First-principles data

1. cubic KClO4: r2SCAN+rVV10 mean atomic volume 16.6 A^3/atom; vs lab value: volume 17.37 Å³/atom (diffraction)
2. Rb3Ag3P2 (R-3m): r2SCAN meta-GGA mean atomic volume 28.7 A^3/atom
3. CaLaPdH5 (I4mm): r2SCAN meta-GGA mean atomic volume 11.8 A^3/atom
4. ScNbNi6 (Pmm2): r2SCAN meta-GGA mean atomic volume 12.3 A^3/atom
5. Li2SrSi (Pmmn): r2SCAN meta-GGA mean atomic volume 22.7 A^3/atom
6. TlIn3I4 (Pm): r2SCAN+rVV10 mean atomic volume 36.6 A^3/atom
7. AlAsO3 (P-31m): r2SCAN+D4 mean atomic volume 15.5 A^3/atom
8. Dy2AuAl6Si4 (R-3m): r2SCAN meta-GGA mean atomic volume 19.5 A^3/atom; vs lab value: volume 19.61 Å³/atom (293 K, diffraction)
9. K2MoS2 (R-3): DFT (PBEsol) mean atomic volume 24.2 A^3/atom
10. Li2InPb (P4/mmm): DFT (PBEsol) mean atomic volume 20.2 A^3/atom
11. alpha-ZnCl2: r2SCAN+D4 mean atomic volume 24.6 A^3/atom; vs lab value: ZnCl2 (P21/c): volume 25.33 Å³/atom (diffraction)
12. Sn2AsP (R3m): rev-vdW-DF2 mean atomic volume 27.9 A^3/atom
13. Na6CdTe4 (P63mc): r2SCAN+rVV10 mean atomic volume 30.8 A^3/atom
14. GaO(OH) (R3m): r2SCAN+rVV10 mean atomic volume 8.7 A^3/atom; vs lab value: GaO(OH) (Pnma): volume 8.21 Å³/atom (303 K, diffraction)
15. MoAlSi (Fdd2): r2SCAN meta-GGA mean atomic volume 14.2 A^3/atom
16. YMgGa (P4/nmm): DFT-LDA mean atomic volume 21.6 A^3/atom; vs lab value: YMgGa (P-62m): volume 22.47 Å³/atom (293 K, diffraction)
17. Lu2Rh2Pb (Cmmm): DFT (PBEsol) mean atomic volume 21.1 A^3/atom
18. SnGeS2 (R3m): r2SCAN meta-GGA mean atomic volume 27.5 A^3/atom
19. Pb5Po3Se2 (R-3m): r2SCAN+rVV10 mean atomic volume 33.1 A^3/atom
20. BiTeI (P3m1): vdW-DF3-opt2 mean atomic volume 37.9 A^3/atom
21. AgHgGaSe3 (C2221): r2SCAN+D4 mean atomic volume 25.5 A^3/atom
22. BNTe (P321): r2SCAN meta-GGA mean atomic volume 19.8 A^3/atom
23. Ni7Cu2Be3Si2 (R-3m): r2SCAN meta-GGA mean atomic volume 10.0 A^3/atom
24. LaTeCl (P4/nmm): r2SCAN+D4 mean atomic volume 28.5 A^3/atom